Formula  Space group  expt.  Theory  Superconducting critical temperature T_c (anisotropic Migdal–Eliashberg) [K]
LaSi2 (lanthanum disilicide)  P6/mmm  LaSi2 (I41/amd): superconducting temperature 2.3 K (from the heat capacity)  anisotropic Eliashberg theory in PBEsol  10.5
Nb4C3O2  R-3m  -  anisotropic Eliashberg theory in PBEsol  17.7